Simulation summary

In the lab, ZnSeO3 (Pbca) shows a = 6.225, b = 11.976, c = 7.188 Å (diffraction, on the paper's own axes). Within r²SCAN+D4, ZnSeO3 (Pbca) is found to have a cell parameter a of 6.187 Å, a unit-cell parameter b of 11.987 Å and a lattice parameter c of 7.135 Å.

Experimentally, Cs2CdSn3Se8 (P212121) has a = 7.934, b = 12.734, c = 18.539 Å (293 K, diffraction, on the paper's own axes). Within HSEsol, Cs2CdSn3Se8 (P212121) is found to have a cell parameter a of 7.962 Å, a unit-cell parameter b of 12.874 Å and a lattice parameter c of 18.471 Å.

Experiment gives Fe3Si (Fm-3m) a = 5.64 Å. Within revTPSS, D03 triiron silicide is found to have a cell parameter a of 5.530 Å.

Experimentally, NaInO2 (R-3m) has a = 3.235, c = 16.35 Å (CsCl2I type). Within revPBE+D3, NaInO2 (R-3m) is found to have a cell parameter a of 3.255 Å and a lattice parameter c of 16.353 Å.

Experimentally, Cd12Ge17B8O58 (P-4) has a = 14.928, c = 4.697 Å (293 K, diffraction). Within SCAN, tetragonal Cd<sub>12</sub>Ge<sub>17</sub>B<sub>8</sub>O<sub>58</sub> (P-4, tetragonal) is found to have a cell parameter a of 14.959 Å and a lattice parameter c of 4.708 Å.

Experiment gives GaMo4S8 (F-43m) a = 9.74 Å (diffraction). cubic GaMo<sub>4</sub>S<sub>8</sub> was studied in PBE+D3, where its cell parameter a equals 9.679 Å.

In the lab, Pb4V2O4(Se2O5)(SeO3)4 (Fdd2) shows a = 12.215, b = 25.029, c = 13.015 Å (296 K, diffraction, on the paper's own axes). Within r²SCAN0, orthorhombic Pb<sub>4</sub>V<sub>2</sub>O<sub>4</sub>(Se<sub>2</sub>O<sub>5</sub>)(SeO<sub>3</sub>)<sub>4</sub> (Fdd2, orthorhombic) is found to have a cell parameter a of 12.293 Å, a unit-cell parameter b of 24.990 Å and a lattice parameter c of 13.045 Å.

In experiments on K4Si23 (Pm-3n), a = 10.275 Å (clathrate I). Within B3LYP, K4Si23 (Pm-3n) is found to have a cell parameter a of 10.389 Å.